| crystal | symmetry | system | theory | calculated bandgap [eV] | measured |
|---|---|---|---|---|---|
| dilead molybdate (Pb2MoO5) | C2/m | uniaxial [010] strain of -1% | GGA-PBE | 3.0 | unstrained Pb2MoO5 (C2/m): band gap 4.25 eV (single crystal, optical absorption edge) |
| InGa2P3 | Imm2 | +1% biaxial strain in the (001) plane | HSE06@PBE | 2.0 | - |
| Mo2S3Se | P-3m1 | - | HSE06@PBE | 1.0 | Mo2S3Se (alloy, P63/mmc): optical gap 1.79 eV (1 layer, photoluminescence) |
| zincblende tin carbide | F-43m | - | HSE06@PBE | 1.5 | - |
| CrWN2 | Pmm2 | +2% [010] uniaxial strain, lateral dimensions fixed | PW91 | 0.0 | - |
| marcasite-type RuSb2 | Pnnm | -2% biaxial strain in the (001) plane | B3LYP | 1.0 | unstrained RuSb2 (Pnnm): band gap 0.3 eV (powder, 300 K, thermal activation of conductivity) |
| In2B4N5As | Cm | - | GGA-PBE | 0.0 | - |
| B2 nickel monosilicide | Pm-3m | - | GGA-PBE | 0.0 | NiSi (Pnma): band gap 0 eV (metallic, no gap) |
| NbPdGe | P4/nmm | - | AM05 | 0.0 | - |
| ordered Mg0.75Zn0.25S0.75Se0.25 | Pmm2 | - | GLLB-SC | 4.8 | - |
| ScAuGa | P63mc | +1.6% biaxial strain in the (0001) plane | AM05 | 0.0 | - |
| ordered Mg0.5Zn0.5O | P3m1 | +2.4% (0001) biaxial strain, out-of-plane dimension fixed | HSE06@PBE | 3.3 | Mg0.5Zn0.5O (alloy): band gap 4.5 eV (film) |
| Sn3ZnO4 | P4mm | - | HSE06@PBE | 1.0 | - |
| ordered Sn0.5Si1.5Ge3Pb | P31m | ε_biax = -1.6% in the (0001) plane | HSE03 | 0.0 | - |
| GaAl2PAs2 | Cm | ε_biax = -2.25% in the (001) plane | GGA-PBE | 1.3 | - |
| cubic SRO | - | - | revPBE | 0.0 | SrRuO3 (Pnma): band gap 0 eV (a metal, no gap) |
| SnTiS2Se2 | P3m1 | ε_biax = +1% in the (0001) plane | GW (G0W0 from PBE) | 0.9 | - |
| GaB5N6 | P-62m | -2.4% (11-20) biaxial strain, out-of-plane dimension fixed | HSE06@PBE | 5.2 | - |
| silicon dioxide (SiO2) | P1 | ε_biax = -2% in the (001) plane | GGA-PBEsol | 5.8 | unstrained SiO2 (phase not stated): band gap 9.0 eV (300 K) |
| Ga2AlAs3 | Imm2 | uniaxial [010] strain of +1% | B3LYP | 1.9 | - |
| ZrPtS4 | P2/m | +3% uniaxial strain along [001] | LDA (VWN) | 0.5 | - |
| W2CoPtP2 | Pmn21 | -1.5% (001) biaxial strain, out-of-plane dimension fixed | revPBE | 0.0 | - |
| GeGaSb3Te7 | P3m1 | - | HSEsol | 0.0 | - |
| spinel cadmium aluminate | - | - | HSE06@PBE | 4.4 | - |
| CoWP | Pnma | shear strain of +1.2% between the [010] and [001] directions | DFT-LDA | 0.0 | - |
| fluorite-type magnesium fluoride | - | at p = 16 GPa | GW (G0W0 from LDA) | 11.8 | MgF2 (P42/mnm) at ambient pressure: band gap 12.4 eV (reflectance) |
| Ag2BiSbS4 | C2/m | - | HSE | 0.5 | - |
| chalcopyrite MgSiP2 | I-42d | - | revTPSS | 1.2 | band gap 2.34 eV (chalcopyrite, UV-vis-NIR transmittance) |
| silver plumbite (Ag2PbO2) | C2/c | -3% [100] uniaxial strain, lateral dimensions fixed | GGA-PBE | 1.2 | - |
| ordered MoS1.5Te0.5 | P3m1 | ε_biax = -4.5% in the (0001) plane | GW (G0W0 from LDA) | 0.8 | - |
| Pb2ZrSnO6 | Amm2 | +2% (001) biaxial strain, out-of-plane dimension fixed | HSE06@PBE | 3.3 | - |
| ScAl3O6 | R3 | uniaxial [0001] strain of +3.6% | GW (G0W0 from PBE) | 8.1 | - |